First-principles data

Within r²SCAN, Ge9Si (space group I-4m2) (-2.4% biaxial strain in the (001) plane) is found to have a volume per atom of 21.8 Å³/atom.
C2HfSi (space group R3m) (shear strain of +3.38% between the [11-20] and [1-100] directions) was studied in PET-OMat-S (machine-learned potential), where its strain energy equals 4.264 meV per atom and its shear stress equals 3.094 GPa.
the Pt-Zn-Sn compound Pt2ZnSn (space group F-43m) (under 8 GPa) was studied in GGA-PBE, where its computed energy band gap equals 0.00 eV.
Within GGA-PBEsol, hafnium zirconium titanium oxide (Hf2ZrTiO8) (space group C222) (+2.4% biaxial strain parallel to (001)) (remark: doubtful) is found to have a conduction-band effective mass of 0.94 m_0.
the Y-Sc compound YSc (space group P-6m2) was studied in PET-MAD-S 1.6 (machine-learned potential), where its minimum optical phonon frequency ω_min at the Γ point (imaginary modes negative) equals 109.4 cm^-1.
Within r²SCAN, Li2ClBr (space group P3m1) (+2% biaxial strain in the (0001) plane, other dimensions held) is found to have a static k value of 4.9.
S2Se2SnV (space group P3m1) (+2% biaxial strain parallel to (0001)) was studied in LDA, where its magnetic moment equals 0.18 μB per atom.
Ba2BiTaO6 (space group Pmm2) (+4.5% biaxial strain in the (100) plane, other dimensions held) was studied in GGA-PBE, where its minimum optical phonon frequency ω_min at the Γ point (imaginary modes negative) equals -83.05 cm^-1, its ε∞ (isotropic average) equals 4.345 and its directionally averaged long-wavelength refractive index equals 2.084.
Within LDA, scandium cobalt boride (ScCo3B2) (space group P6/mmm) (remark: doubtful: it includes the strain energy of another functional's geometry) is found to have a ΔHf of -0.63 eV per atom.
Within rev-vdW-DF2, Zr2Si4C5Ge (space group P3m1) is found to have a density of states N(E) averaged over approximately EF ± 0.4 eV of 0.132 states/eV per atom.
Within r²SCAN, C (space group Fd-3m) is found to have a volume per atom of 5.6 Å³/atom. When it is measured, the volume is 5.67 Å³/atom (diffraction).
lanthanum carbide (LaC6) (space group Pm-3m) was studied in GGA-PBEsol, where its density of states N(E) averaged over approximately EF ± 0.2 eV equals 0.496 states/eV per atom.